DFT results

[GGA-PBEsol] Cu₃In₅Sn₃Sb (copper indium tin antimonide) (Amm2, #38): a-axis length = 4.491 angstrom, unit cell dimension b = 9.299 angstrom, c-axis lattice parameter = 13.38 angstrom, D_calc = 7.387 g/cm³, average nearest-neighbor distance = 2.730 angstrom, shortest bond length from In to its first coordination sphere = 2.666 angstrom
[PBE+D3(BJ)] ordered Ge₀.₅Si₀.₅N (R3m, #160), (0001) plane strained biaxially by -1%: elastic strain energy = 3.739 meV atom⁻¹, ⟨σ_∥⟩ (tension positive) = -4.450 GPa
[GGA-PBE] ScLaO₃ (scandium lanthanum oxide) (R3c, #161): computed lowest direct bandgap = 4.213 eV [measured: ScLaO3 (Pnma): band gap 6.0 eV (onset of optical conductivity)]
[PBE+U] RbNiHfO₄ (rubidium nickel hafnium oxide) (Imm2, #44): net spin moment = 0.00 Bohr magnetons per atom